Simulation summary

PET-OMat-S (machine-learned potential) run on Zn₂Hg₂S₂TeSe [Pm] finished: lowest optical phonon at the zone centre (negative if imaginary) = 23.65 cm⁻¹
SCAN run on YCu [Pm-3m], at 2 GPa finished: calculated band gap = 0.0 eV; vs lab value: YCu (B2 (CsCl type), Pm-3m) at ambient pressure: band gap 0 eV (a metal, no gap)
PBE run on Ca₃Zn₄As₄ [Immm] (remark: doubtful: it includes the strain energy of another functional's geometry) finished: formation energy = -0.6 eV/atom
PBEsol run on CoAg₂Ni [Pmm2], at 12 gigapascals finished: density of states within about 0.2 eV of the Fermi level = 1.021 states/eV per atom, spin polarisation near the Fermi level = -66.30 %, largest spin moment on one atom = 1.663 μB
AM05 run on Ge₃Si₃N₈ [P6̄], [0001] axis strained uniaxially by +0.5% finished: calculated band gap = 3.2 eV
r²SCAN+rVV10 run on ScInN2 [P4/mmm], at 3 GPa finished: calculated band gap = 1.1 eV
PBEsol run on WMoSeTe2S [P3m1], +1% biaxial strain in the (0001) plane finished: mean electron effective mass = 0.86 m_e
PBE run on HfTiGe₂ [Amm2], +3% [001]/[100] shear strain finished: density of states within about 0.2 eV of the Fermi level = 0.472 states/eV per atom, mean Fermi velocity = 3.878 10⁵ m/s
RPBE run on Al₂Mo [P3̄m1] finished: formation energy = -0.1 eV/atom
PBE run on C15 HfZn2 [Fd-3m] finished: volume = 17 Å³/atom; vs lab value: volume 16.34 Å³/atom (diffraction)
PBEsol run on Cr₅P₄I₄ [P3m1], (0001) plane strained biaxially by +2% finished: net magnetic moment = 1.0 μB/atom
r2SCAN run on alpha-GeTe [R3m], at 4.5 GPa (remark: without LO-TO splitting) finished: highest zone-center phonon frequency = 140 cm-1; vs lab value: GeTe (rhombohedral, R3m) at ambient pressure: highest zone-centre phonon 123 cm⁻¹ (A1 mode, Raman)